DFT results

* SrPd2As2 (No. 129): r2SCAN calculated energy gap 0.00 eV [observed: SrPd2As2 (ThCr2Si2 type, collapsed tetragonal, I4/mmm): band gap 0 eV (a metal, no gap)]
* Sn3SiO8 (No. 71), +2.25% biaxial strain parallel to (001), zero out-of-plane strain: HSE06@PBE calculated energy gap 2.72 eV
* Ta2O5 (No. 65): RPBE calculated energy gap 2.26 eV [observed: Ta2O5 (Amm2): band gap 4.0 eV (powder, diffuse reflectance)]
* HfSiO4 (No. 65), (100)-plane biaxial strain: -2.4%: GW (G0W0@PBE) calculated energy gap 3.56 eV [observed: unstrained HfSiO4 (amorphous): band gap 6.0 eV]
* CuAu2Sb2 (No. 139), lattice fixed to that of LiAu2Sb2: r2SCAN+SOC calculated energy gap 0.00 eV
* LuBiAl2O6 (No. 146), +2.4% biaxial strain parallel to (0001), zero out-of-plane strain: HSE06@PBE calculated energy gap 4.19 eV
* Al2BN3 (No. 156), pressure: 4 GPa: HSE06@PBE calculated energy gap 5.78 eV
* Ge2Ga2O5 (No. 164), pressure: 1 GPa: HSE06@PBE calculated energy gap 1.43 eV